First-principles data

Measurements on Mg0.5Cd0.5 (Pmma) find a volume of 21.31 Å³/atom (diffraction).
Task: estimate the r²SCAN result for orthorhombic ordered Mg0.5Cd0.5 (Pmma, orthorhombic).
Answer: average volume per atom 20.9 Å³ per atom